Crystal  Space group  Case  measured  Functional  Remark  Result
VMoCu10  C2/m  -  -  LAK  -  net magnetic moment 0.42 μB per atom
CsCl-type RhIn  Pm-3m  Ni substituting for Rh, 25% Ni  -  hybrid DFT (HSE06)  -  density of states within about 0.4 eV of the Fermi level 0.456 states/eV per atom
Mo3Nb2W4  P-3m1, No. 164  (10-10) face, t_film = 7.8 Å  -  DFT-PBEsol  -  work function 4.14 eV
AlAsInSb  P3m1, No. 156  As_Sb× (next to 4 In), vs. pure elements, 32 atoms/cell  -  DFT-PBEsol  -  formation energy -0.42 eV
PS4Sc4  I4/m, No. 87  V_Sc×, vs. pure elements, 36 atoms/cell  -  DFT (LDA)  doubtful: it includes the strain energy of another functional's geometry  formation energy 4.28 eV
Al3Ga2InP5Sb  R3, No. 146  -  -  PET-OMAD-S+D3(BJ) (machine-learned potential)  -  shear modulus (Hill average) 36.61 GPa; Young's modulus (Hill average) 94.69 GPa; elastic constant C11 127.9 GPa; elastic constant C12 55.65 GPa; elastic constant C13 41.52 GPa; elastic constant C33 153.5 GPa
B3TaV  Cmcm, No. 63  (001) face, t_film = 9.1 Å  -  optB88-vdW  -  work function 4.90 eV
Mg4Zn3O7  R3  neutral Zn vacancy, 28-atom cell  -  optB88-vdW  -  net spin moment of the cell 1.993 μB; largest spin moment on one atom 0.248 μB
CuO4S  -  N_O (1-fold site) in a sheet, on 1 of 16 sublattice sites  -  SevenNet-l3i5 (machine-learned potential)  not the ground state  substitution energy 3.70 eV
Mg2InGa  P4/mmm  Zn substituting for In, 8.33% Zn  -  hybrid DFT (HSE06)  doubtful  density of states within about 0.4 eV of the Fermi level 0.306 states/eV per atom
AuBi2Sm  P4/nmm, No. 129  -  -  PET-OMat-S (machine-learned potential)  -  volume 27.2 Å³ per atom
φ-AgIn2  I4/mcm  Mo substituting for In, 1 in 16  -  MACE-MPA-0 (machine-learned potential)  -  substitution energy 2.18 eV
BeCd3Se4  P-43m  -  -  DFT (r2SCAN)  -  volume 25.5 Å³ per atom
P2Zn  Pna2_1, No. 33  As_P (site 1 of 2), on 1 of 16 sublattice sites  undoped P2Zn (P41212): band gap = 2.18 eV (single crystal, 293 K)  r2SCAN+rVV10  -  theoretical widest gap near the Fermi level 1.519 eV; theoretical gap between filled and empty levels 1.519 eV
wolframite-type MgO4W  P2/c, No. 13  (001) face, t_film = 4.9 Å  -  LAK  doubtful: it includes the strain energy of another functional's geometry  surface energy 1.04 J/m²
As3In7NP3  Imm2, No. 44  P_i×, vs. pure elements, 28 atoms/cell  -  SG4  doubtful: it includes the strain energy of another functional's geometry  formation energy 2.30 eV
Ag2CaSn2  Fmmm, No. 69  -  -  DFT (r2SCAN)  -  lattice constant a 6.398 Å; lattice constant b 6.415 Å; lattice constant c 11.93 Å; density 6.691 g/cm³; mean distance to the nearest neighbour 2.912 Å; mean distance from Sn to its 5 nearest neighbours 2.772 Å
GaIn4P5  I-4, No. 82  -  Ga0.2In0.8P (alloy, F-43m): band gap = 1.54 eV (single crystal, 300 K, direct, absorption)  GW (G₀W₀@PBEsol)  -  theoretical band gap 1.39 eV
Sn6Te5  C2/m  -  -  DFT-PBEsol  -  formation energy -0.15 eV per atom
CaF6Mn  C2/m, No. 12  (010) face, t_film = 11.4 Å  -  SevenNet-l3i5 (machine-learned potential)  -  surface energy 0.55 J/m²
double perovskite HfLa2MgO6  -  N_O (site 3 of 3), 8.33% N-doped  -  DFT-PBEsol  -  net spin moment of the cell 1 μB; largest spin moment on one atom 0.621 μB
AuLaSi  P-6m2, No. 187  -  -  DFT-PBEsol  -  elastic Debye temperature 256.2 K
Cd3HgO6Zn2  C2/m, No. 12  -  -  DFT-PBEsol  -  formation energy -0.99 eV per atom
Li4N2Zn  R-3m, No. 166  O_i×, supercell of 28 atoms  -  hybrid DFT (HSE06)  -  theoretical widest gap near the Fermi level 2.013 eV; theoretical gap between filled and empty levels 2.013 eV